| formula | symmetry | case | theory | remark | result | lab value |
|---|---|---|---|---|---|---|
| monoclinic Sn3SiO8 | #3 | uniaxially strained by +3% along [100] | PBE | doubtful | hole mass (harmonic mean over directions) 2.162 m_e | - |
| trigonal Al3PAsSb | #156 | external pressure of 4 GPa | HSE06@PBE | - | computed smallest direct gap 1.409 eV | - |
| orthorhombic AlInPSb | #25 | - | PET-OMAD-S (machine-learned potential) | - | volume 26.9 Å³/atom | - |
| trigonal AlCuIr | #156 | external pressure of 9 GPa | r²SCAN | - | lattice constant a 2.736 Å; lattice constant c 6.002 Å; density 12.07 g/cm³; mean distance to the nearest neighbour 2.502 Å; mean distance from the Ir site to its 12 nearest neighbours 2.656 Å | - |
| SiCl3 | C2/m | +4.5% shear strain between [010] and [100] | rev-vdW-DF2 | - | computed smallest direct gap 4.892 eV | - |
| monoclinic NiPtFe2 | #10 | - | optB88-vdW | - | density of states within about 0.2 eV of the Fermi level 0.905 states/eV per atom; mean Fermi velocity 3.073 10⁵ m/s; spin polarisation near the Fermi level -55.97 %; largest spin moment on one atom 2.771 μB | - |
| Lu2MnAlO6 | P4/mmm | on the lattice of La2MnAlO6 | LDA | - | mean distance to the nearest neighbour 2.028 Å; mean distance from the Lu site to its 12 nearest neighbours 2.658 Å | - |
| monoclinic TiSiAs2O | #8 | - | PBE | doubtful: it includes the strain energy of another functional's geometry | formation energy -0.90 eV/atom | - |
| orthorhombic GaScYN3 | #65 | - | LDA | - | volume 11.6 Å³/atom | - |
| trigonal Zn3MgO4 | #156 | (0001)-plane biaxial strain: +1% | GW (G₀W₀@PBE) | - | computed band gap 2.37 eV | Zn3MgO4 (alloy, P63mc): band gap = 3.83 eV (film, optical absorption) |
| rhombohedral Cr2NbHf2C5 | #160 | non-spin-polarized | PBE | - | volume 10.6 Å³/atom | - |
| hexagonal ReWTe4 | #187 | external pressure of 3 GPa | r2SCAN+rVV10 | - | change in volume -6.740 % | - |
| tetragonal MoTiN2 | #123 | - | r²SCAN | - | bulk modulus 322 GPa | - |
| trigonal Al10TiW | #149 | uniaxial strain ∥ [0001]: -3%, transverse dimensions constant | PBE | doubtful | density of states within about 0.4 eV of the Fermi level 0.464 states/eV per atom | - |
| tetragonal ZnCaRb2F6 | #123 | - | PBE | - | formation energy -2.99 eV/atom | - |
| orthorhombic TiSnBa2O6 | #38 | - | SevenNet-l3i5 (machine-learned potential) | - | volume 14.1 Å³/atom | - |
| rhombohedral Hg4CdS5 | #160 | - | PET-MAD-S 1.6+D3(BJ) (machine-learned potential) | - | shear modulus (Hill average) 11.22 GPa; Young's modulus (Hill average) 31.63 GPa; elastic constant C11 78.43 GPa; elastic constant C12 50.56 GPa; elastic constant C13 45.36 GPa; elastic constant C33 82.24 GPa | - |
| rhombohedral Hg5Se2Te3 | #166 | - | rSCAN | doubtful | density of states within about 0.2 eV of the Fermi level 0.443 states/eV per atom | - |
| orthorhombic SnPbCsI5 | #69 | uniaxially strained by +0.5% along [010] | PBE0@PBE | - | computed band gap 3.10 eV | - |
| AlB3N2P2 | Pmm2 | - | MACE-MPA-0+D3(BJ) (machine-learned potential) | - | formation energy -0.19 eV/atom | - |
| hexagonal CaHCl | #194 | - | HSE03 | - | computed band gap 4.60 eV | - |
| monoclinic Sn4CuAu2Co | #10 | uniaxially strained by +1.5% along [001] | r²SCAN | - | longest distance from Co to its first shell of neighbours 2.642 Å; mean transverse strain -0.457 % | - |
| orthorhombic Ni4CoSi10 | #71 | (001) plane strained biaxially by +2.4%, remaining dimensions unchanged | PBEsol | doubtful | energy relative to the unstrained cell 16.17 meV/atom | - |
| rhombohedral ZnPbO2 | #166 | - | SevenNet-0 (machine-learned potential) | doubtful: it includes the strain energy of another functional's geometry | formation energy -1.07 eV/atom | - |
| CoNiSi2 | Pmn21 | - | PBEsol | - | longest distance from Si to its first shell of neighbours 2.605 Å | - |
| wurtzite CdSe | P63mc | +1% uniaxial strain along [0001] | PBEsol | - | energy relative to the unstrained cell 0.470 meV/atom; uniaxial stress, positive in tension 0.603 GPa | - |
| tetragonal BSbO4 | #82 | - | PBEsol | - | elastic constant C33 48.68 GPa; elastic constant C44 22.61 GPa; Poisson's ratio (Hill average) 0.253; longitudinal speed of sound in a polycrystal 3.890 km/s; transverse speed of sound in a polycrystal 2.236 km/s; elastic Debye temperature 312.9 K | - |
| B1 TaC | - | - | PET-OMat-S (machine-learned potential) | without LO-TO splitting | highest zone-center phonon frequency 518 cm-1 | - |
| monoclinic PtZrS4 | #10 | - | r2SCAN+D3(BJ)-ATM | - | volume 20.9 Å³/atom | - |
| CuGaSi | F-43m | - | PBE | doubtful | density of states within about 0.4 eV of the Fermi level 0.276 states/eV per atom | - |
| tetragonal Cu2Ca3O4Cl2 | #139 | - | PBE | - | volume 15.0 Å³/atom | - |
| trigonal AlIn2P2As | #156 | - | MACE-MPA-0 (machine-learned potential) | - | shear modulus (Hill average) 29.14 GPa; Young's modulus (Hill average) 77.05 GPa; elastic constant C11 121.0 GPa; elastic constant C12 53.60 GPa; elastic constant C13 42.68 GPa; elastic constant C33 129.4 GPa | - |